Simulation summary

| Formula | Space group | Case | measured | Functional | Remark | Result |
|---|---|---|---|---|---|---|
| simple hexagonal Si | - | - | Si (adamantine, Fd-3m): band gap 1.12 eV (300 K) | rSCAN | - | calculated band gap 0.00 eV |
| C6Cl4S4 | P21/c | +2.4% uniaxial strain along [001] | - | HSE06+D3(BJ) | - | mean electron mass 1.26 m_e |
| intermetallic Co₉AgCu₂ | P-1 | P-1 atomic arrangement with 67% mixed pairs | - | MACE-MPA-0 (machine-learned potential) | - | energy of formation 0.20 eV/atom |
| U₂IrC₂ (uranium iridium carbide) | I4/mmm | - | - | MACE-MPA-0 (machine-learned potential) | - | lowest optical phonon at the zone centre (negative if imaginary) 83.10 cm⁻¹ |
| Li9BiSb2 | Immm | -0.75% biaxial strain in the (001) plane | - | GW (G0W0@r2SCAN) | doubtful: the k-mesh, or the interpolation on it, may be too coarse | calculated band gap 1.13 eV |
| Sc6Sn2N | P-3m1 | - | - | SevenNet-0 (machine-learned potential) | - | shear modulus (Hill average) 17.57 GPa; Young's modulus (Hill average) 49.17 GPa; elastic constant C11 114.0 GPa; elastic constant C12 72.50 GPa; elastic constant C13 63.98 GPa; elastic constant C33 105.2 GPa |
| RuPdSb (ruthenium palladium antimonide) | F-43m | - | - | HSE | - | density of states within about 0.2 eV of the Fermi level 0.418 states/eV per atom; mean Fermi velocity 7.157 10⁵ m/s; shear modulus (Hill average) 57.91 GPa; Young's modulus (Hill average) 155.9 GPa; elastic constant C11 246.9 GPa; elastic constant C12 129.9 GPa |
| CO2 | P42/mnm | - | CO2 (Pa-3): volume 14.82 Å³/atom (150 K, diffraction) | DFT-LDA | - | volume 7.9 Å³/atom |